First-principles data

With r2SCAN+D3(BJ), we obtain for BeO (space group F-43m) (under 8 GPa pressure) a theoretical energy band gap of 7.84 eV. Measurements on BeO (P63mc) at ambient pressure find a band gap of 10.6 eV.
Calculations on SbSBr (space group C2/m) (under 4 GPa pressure) with DD-r2SCANH yield a theoretical energy band gap of 2.09 eV. Experimentally, SbSBr (Pnma) at ambient pressure has a band gap of 2.2 eV.
Calculations on CaBiO2Cl (space group Cmcm) (constrained to the PbBiO2Cl lattice) with MVS yield a theoretical energy band gap of 4.29 eV.
Calculations on Sn2Au4SbBi (space group I4/mmm) with r2SCAN yield a theoretical energy band gap of 0.00 eV.
With PBEsol+D3(BJ), we obtain for AgSn2 (space group Fm-3m) ((111) in-plane biaxial strain of +1.6%) a theoretical energy band gap of 0.00 eV.
With HSE06, we obtain for LiSiNO (space group Pmmn) (constrained to the LiTiNO lattice) a theoretical energy band gap of 4.24 eV.
Calculations on Ca3CdO4 (space group Pmmm) ((001) in-plane biaxial strain of -0.5%) with v2-sregTM yield a theoretical energy band gap of 2.46 eV.
With optB88-vdW, we obtain for Sn3S2Se4 (space group P3m1) a theoretical energy band gap of 0.60 eV.